FePtNi in I4mm, #107 by DFT-LDA → density of states within about 0.2 eV of the Fermi energy 0.862 states/eV per atom, average band velocity magnitude at E_F 3.789 10⁵ m/s, degree of spin polarisation around E_F -39.67 %, largest single-site spin moment (m_max) 2.643 Bohr magnetons
Zr4InO2Se in P-6m2, #187 by DFT-LDA → density of states within about 0.2 eV of the Fermi energy 0.595 states/eV per atom
Au3AgZn2 in P4/mmm, #123 by r2SCAN+rVV10 → density of states within about 0.2 eV of the Fermi energy 0.245 states/eV per atom
HgGaS2 in I4/mcm, #140, in the InGaS2 lattice by GGA-PBEsol → density of states within about 0.2 eV of the Fermi energy 0.302 states/eV per atom
GaAl3N3Bi in P3m1 by BEEF-vdW → density of states within about 0.2 eV of the Fermi energy 0.168 states/eV per atom
Sr2Ag in Pnnm, #58, pressurized to 1 GPa by OFR2 → density of states within about 0.2 eV of the Fermi energy 0.722 states/eV per atom
W2CuNi in P4/mmm, #123 by HSE → density of states within about 0.2 eV of the Fermi energy 0.684 states/eV per atom, average band velocity magnitude at E_F 4.183 10⁵ m/s, G_VRH 80.72 GPa, aggregate Young's modulus Y (VRH) 219.4 GPa, elastic stiffness constant C11 322.0 GPa, elastic stiffness constant C12 264.0 GPa
TaPt2Ag in I4/mmm, #139, in the HfPt2Ag lattice by BEEF-vdW → density of states within about 0.2 eV of the Fermi energy 0.614 states/eV per atom, average band velocity magnitude at E_F 2.436 10⁵ m/s, intraband plasma frequency ω_p (isotropic average) 2.694 eV, ħω_p,ab 2.734 eV, c-axis unscreened plasma energy 2.612 eV, mean ρ_0 × λ over crystal directions 24.36 10⁻¹⁶ Ω m²
Mg2ScZrAu2Cu2 in P-4m2, #115, in the Mg2ScZrAu2Ag2 lattice by vdW-DF3-opt1 → density of states within about 0.2 eV of the Fermi energy 0.648 states/eV per atom
Sc4InSiC2 in P-6m2, #187, in the Sc4InGeC2 lattice by r2SCAN+SOC → density of states within about 0.2 eV of the Fermi energy 0.371 states/eV per atom
PdAuIn2 in P-3m1, #164 by HSE → density of states within about 0.2 eV of the Fermi energy 0.374 states/eV per atom, average band velocity magnitude at E_F 10.16 10⁵ m/s, G_VRH 12.89 GPa, aggregate Young's modulus Y (VRH) 36.86 GPa, elastic stiffness constant C11 92.25 GPa, elastic stiffness constant C12 88.21 GPa
BiFeO3 in R-3c, #167 by revTPSS → density of states within about 0.2 eV of the Fermi energy 0.500 states/eV per atom, degree of spin polarisation around E_F -50.04 %, largest single-site spin moment (m_max) 3.450 Bohr magnetons; vs experiment: BiFeO3 (R3c): ordered moment = 3.75 μB (for Fe)
Ti4WRu3 in P4/mmm, #123 by GGA-PBEsol → density of states within about 0.2 eV of the Fermi energy 0.542 states/eV per atom, G_VRH 101.9 GPa, aggregate Young's modulus Y (VRH) 265.7 GPa, elastic stiffness constant C11 390.8 GPa, elastic stiffness constant C12 155.8 GPa, elastic stiffness constant C13 139.6 GPa
FeSi in Pm-3m by r²SCAN → density of states within about 0.2 eV of the Fermi energy 0.326 states/eV per atom, average band velocity magnitude at E_F 1.711 10⁵ m/s, G_VRH 130.7 GPa, aggregate Young's modulus Y (VRH) 337.7 GPa, elastic stiffness constant C11 495.3 GPa, elastic stiffness constant C12 157.5 GPa; vs experiment: FeSi (P213): shear modulus = 116.5 GPa (ultrasonic interferometry with synchrotron X-rays), Young's modulus = 312 GPa (polycrystal, 273 K, flexural resonance)
Hf3S3Se2Te in P3m1, #156 by HSE → density of states within about 0.2 eV of the Fermi energy 0.143 states/eV per atom
Ag2Zn in I4/mmm, #139, +2.4% (100) biaxial strain, out-of-plane dimension fixed by HSE12s → density of states within about 0.2 eV of the Fermi energy 0.246 states/eV per atom, average band velocity magnitude at E_F 13.38 10⁵ m/s, E_strain 9.881 meV atom⁻¹, mean in-plane normal stress in the tension-positive convention 3.638 GPa
CaCd5 in P6/mmm, #191 by PBEsol+SOC → density of states within about 0.2 eV of the Fermi energy 0.377 states/eV per atom
TaRu2In in Fm-3m, #225 by PBEsol+SOC → density of states within about 0.2 eV of the Fermi energy 0.171 states/eV per atom
Ni3SnN in Pm-3m by optB88-vdW → density of states within about 0.2 eV of the Fermi energy 0.828 states/eV per atom
Zr2TiCu in P42/mmc by DFT-LDA → density of states within about 0.2 eV of the Fermi energy 1.348 states/eV per atom
Be5Cu in F-43m by GGA-PBEsol → density of states within about 0.2 eV of the Fermi energy 0.155 states/eV per atom, G_VRH 143.3 GPa, aggregate Young's modulus Y (VRH) 317.0 GPa, elastic stiffness constant C11 324.3 GPa, elastic stiffness constant C12 39.13 GPa, elastic stiffness constant C44 143.7 GPa
CdAg in R-3m, #166 by LDA (VWN) → density of states within about 0.2 eV of the Fermi energy 0.286 states/eV per atom, intraband plasma frequency ω_p (isotropic average) 8.781 eV, ħω_p,ab 8.733 eV, c-axis unscreened plasma energy 8.877 eV, mean ρ_0 × λ over crystal directions 9.164 10⁻¹⁶ Ω m², (ρλ)_ab 9.103 10⁻¹⁶ Ω m²
Mo3Cu in P2/m, #10, in the Mo3Ag lattice by r2SCAN+SOC → density of states within about 0.2 eV of the Fermi energy 0.745 states/eV per atom, average band velocity magnitude at E_F 3.718 10⁵ m/s
MgScRh4 in F-43m, #216 by optB88-vdW → density of states within about 0.2 eV of the Fermi energy 0.767 states/eV per atom